Computed values

hybrid DFT (HSE06) run on LaSc5O9 (space group Cm), -1.6% uniaxial strain along [010] finished: calculated E_g^dir = 4.905 eV
hybrid DFT (HSE06) run on KRhO2 (space group Fd-3m) finished: calculated E_g^dir = 3.307 eV
B3LYP run on AlBP2 (space group R3m) finished: calculated E_g^dir = 2.876 eV
DD-r2SCANH run on Ga3B2As5 (space group I-4m2) finished: calculated E_g^dir = 0.913 eV
HSE06+D3 run on PbCl4 (space group I-42m), at a pressure of 1.5 GPa finished: calculated E_g^dir = 3.094 eV
r2SCANh run on HfSn2S5Se (space group Cm), uniaxial ε_[001] = -4.5%, ε_⊥ = 0 finished: calculated E_g^dir = 1.823 eV
hybrid DFT (HSE06) run on Cs2RbScF6 (space group Fm-3m) finished: calculated E_g^dir = 8.826 eV
hybrid DFT (HSE06) run on Bi4Te4SeS (space group P2/m), using the Sn4Te4SeS cell parameters finished: calculated E_g^dir = 0.458 eV
hybrid DFT (HSE06) run on NaBiHf2O6 (space group Imm2), +2% uniaxial strain along [001], other dimensions held finished: calculated E_g^dir = 4.812 eV, E_strain = 3.035 meV/atom, σ (uniaxial, tension positive) = 3.636 GPa
r2SCANh run on BaSrMgB2S6 (space group Cm), +2% (100) biaxial strain, out-of-plane dimension fixed finished: calculated E_g^dir = 2.773 eV
DFT (r2SCAN) run on CsYRuH6 (space group F-43m) finished: calculated E_g^dir = 2.137 eV
DFT (r2SCAN) run on Ga2Te5 (space group I4/m) finished: calculated E_g^dir = 1.344 eV [experiment: Ga2Te5 (I4/m): smallest direct gap = 1.36 eV (film, optical absorption corrected for scattering)]
hybrid DFT (HSE06) run on c-Zr3N4, +2% isotropic strain within the (001) plane finished: calculated E_g^dir = 1.462 eV, E_strain = 10.60 meV/atom, mean in-plane stress σ_∥ (positive = tensile) = 6.994 GPa [experiment: unstrained Zr3N4 (cubic Th3P4 type, I-43d): band gap = 1.6 eV (direct; spectroscopy combined with theory, soft X-ray spectroscopy)]
DD-RSH-CAM run on Pb2AlTaO6 (space group Fm-3m) finished: calculated E_g^dir = 4.164 eV
PBE0 run on AgHg2GaSe4 (space group I-42m) finished: calculated E_g^dir = 1.170 eV
DFT-PBEsol run on Sr3Zn3BiAs2H3 (space group R3), at 7.5 GPa finished: calculated E_g^dir = 1.149 eV
RS-DDH run on AlP (space group P4_2/mnm), +3% isotropic strain within the (100) plane finished: calculated E_g^dir = 2.192 eV [experiment: unstrained AlP (zincblende, F-43m): smallest direct gap = 3.63 eV (at zone centre, extrapolated to 0 K)]
DFT (LDA) run on ZrPbO4 (space group I4_1md) finished: calculated E_g^dir = 0.955 eV
MS2 run on Be4IrIn (space group F-43m), using the Be4IrAl cell parameters finished: calculated E_g^dir = 1.041 eV
DD-r2SCANH run on alpha-N (space group Pa-3) finished: calculated E_g^dir = 14.88 eV [experiment: N2 (Pa-3): optical gap = 8.5 eV (film, 6 K, VUV absorption)]
M06-2X run on SrSnF6 (space group R-3), using the BaSnF6 cell parameters finished: calculated E_g^dir = 10.92 eV
DD-r2SCANH run on AlB2N3 (space group Cm), at 16 GPa finished: calculated E_g^dir = 5.268 eV
DFT-PBEsol run on Mg3Zn2O5 (space group I4/mmm), at a pressure of 3 GPa finished: calculated E_g^dir = 3.234 eV
DFT-PBEsol run on Cu2CdIn2Se3S2 (space group Cm) (remark: doubtful: the gap is so narrow that the bands may be crossed or inverted) finished: calculated E_g^dir = 0.069 eV
hybrid DFT (HSE06) run on ZnInAlS4 (space group I-4) finished: calculated E_g^dir = 3.389 eV
AM05 run on BaCO3 (space group Imm2) finished: calculated E_g^dir = 4.344 eV
PBE0 run on SnS (space group Cmc2_1), at a pressure of 4 GPa finished: calculated E_g^dir = 1.710 eV [experiment: SnS (orthorhombic, Pnma) at ambient pressure: smallest direct gap = 1.3 eV]
CAM-B3LYP run on Ruddlesden–Popper NaLaTiO4 finished: calculated E_g^dir = 7.180 eV
rev-vdW-DF2 run on Ti3Pt3Ge2Sn (space group I-4m2) finished: calculated E_g^dir = 1.056 eV
hybrid DFT (HSE06) run on SrZrF6 (space group P312) finished: calculated E_g^dir = 9.476 eV
DFT (r2SCAN) run on ScAlN2 (space group P4/mmm), +1.2% isotropic strain within the (001) plane finished: calculated E_g^dir = 1.172 eV
evGW0@r2SCAN run on Ge2Te5 (space group C2/m) finished: calculated E_g^dir = 0.344 eV